Computed values

According to PBEsol+D3, a free-standing 2D crystal of Ga3Te2Se has an electron affinity of 3.59 eV.
Experimentally, InGaZnO4 (R-3m) has a band gap of 3.27 eV (powder, optical gap). At the HSE06 level, InGaZnO4 [Imma, no. 74] shows a calculated widest gap near the Fermi level of 3.390 eV and a calculated gap between filled and empty levels of 3.390 eV.
According to PBE, a (100) film of ZrTiO4 (about 8 Å thick) has an electron affinity of 3.86 eV.
At the PET-OMAD-S (machine-learned potential) level, Tl2ZnICl3 [P21, no. 4] shows a shear modulus (Hill average) of 3.53 GPa, a Young's modulus (Hill average) of 9.65 GPa, a highest zone-centre vibration of the computed cell of 292.1 cm⁻¹, an energy of mixing from Tl2ZnI4 and Tl2ZnCl4 in the P21 structure of 11.20 meV/atom, a Poisson's ratio (Hill average) of 0.367 and a longitudinal speed of sound in a polycrystal of 1.764 km/s.
At the HSE06 level, the (11-20) surface of O3-NaCoO2 [R-3m] (10.1 Å film) shows an electron affinity of 2.36 eV.
As measured, TaNO (P21/c) has a volume of 10.76 Å³/atom (diffraction). At the PET-OMat-S+D3(BJ) (machine-learned potential) level, baddeleyite-type TaNO shows a volume of 10.7 Å³ per atom.
At the LDA level, neutral antisite platinum on the gallium sublattice (5-fold site) in YPtGa3 [I-4m2, no. 119] (25-atom simulation cell, with respect to the elemental phases) (remark: doubtful: it includes the strain energy of another functional's geometry) shows a formation energy of -0.26 eV.
At the PBE level, PdNi2 [P-3m1] shows a lattice constant a of 2.641 Å and a lattice constant c of 6.259 Å.
According to PBEsol, InScO3 [C2/m, no. 12] has a lattice constant a of 11.93 Å, a lattice constant b of 3.205 Å, a lattice constant c of 6.802 Å, a density of 5.520 g/cm³, a mean distance to the nearest neighbour of 2.045 Å and a β of the conventional cell of 106.0 °.
As measured, bulk CaI2 (P-3m1) has a band gap of 6.0 eV. According to HSE06@PBE, the (001) surface of CaI2 [Pnnm] (13.7 Å film) has a calculated band gap of 4.78 eV.
According to PET-OMAD-S (machine-learned potential), a neutral germanium vacancy in MgGeNSb [P3m1, no. 156] (36-atom simulation cell, with respect to the elemental phases) has a formation energy of 2.01 eV.
According to PET-MAD-S 1.6 (machine-learned potential), Sc3CuRu2 [P-3m1, no. 164] has a formation energy of -0.56 eV per atom.
At the LDA level, a free-standing 2D crystal of NbW2S4Se2 [Cm, no. 8] (number of layers: 1) (remark: doubtful) shows a work function of 6.05 eV.
At the PBEsol level, a neutral silicon vacancy (site 1 of 3) in GeSi7 [R3, no. 146] (32 atoms per supercell) shows a density of states within about 0.4 eV of the Fermi level of 0.179 states/eV per atom.
At the r2SCAN level, a neutral scandium vacancy in MgScGaO4 [R3m, no. 160] (28 atoms per supercell) shows a net spin moment of the cell of 3.001 μB and a largest spin moment on one atom of 0.580 μB.
At the LDA level, the (11-20) surface of CSi3 [P3m1, no. 156] (film thickness 8.5 Å) shows a work function of 4.87 eV.
Experimentally, CdS (F-43m) has a = 5.832 Å (cubic, 300 K) and a density of 4.82 g/cm³ (cubic). According to PBE, zincblende CdS [F-43m, no. 216] has a lattice constant a of 5.916 Å, a density of 4.635 g/cm³, a mean distance to the nearest neighbour of 2.562 Å and a shortest distance between two atoms of 2.562 Å.
At the PET-OMat-S (machine-learned potential) level, CdHg3Te4 [Pm-3m, no. 221] (remark: doubtful: the cell and its end members may not have kept one structure) shows an energy of mixing from CdTe and HgTe in the Fm-3m structure of -0.06 meV/atom.
According to PBEsol, CoAgAl2 [P4/mmm] has a density of states within about 0.2 eV of the Fermi level of 0.358 states/eV per atom, a mean Fermi velocity of 5.987 10⁵ m/s, a spin polarisation near the Fermi level of 4.47 % and a largest spin moment on one atom of 0.534 μB.
At the PBEsol level, the (11-20) surface of 2H-SiC (10.8 Å thick hydrogen-passivated film) shows an electron affinity of 2.40 eV.
According to vdW-DF2, neutral antisite titanium on the tellurium sublattice in WTiS2Te2 [P-6m2, no. 187] (24 atoms per supercell) (remark: doubtful) has a net spin moment of the cell of 0.304 μB.
At the r2SCAN+D3(BJ) level, an antimony substitutional on tin in SnC7 [P-43m, no. 215] (1 out of 4) shows a substitution energy of 1.25 eV.
According to r2SCAN+D4, the (010) surface of Li3Al2GaO6 [C2/m, no. 12] (film thickness 8.5 Å) has an electron affinity of 2.16 eV.
At the PET-OMAD-S+D3(BJ) (machine-learned potential) level, Na2CaV4O12 [P4/nbm, no. 125] shows a volume of 13.4 Å³ per atom.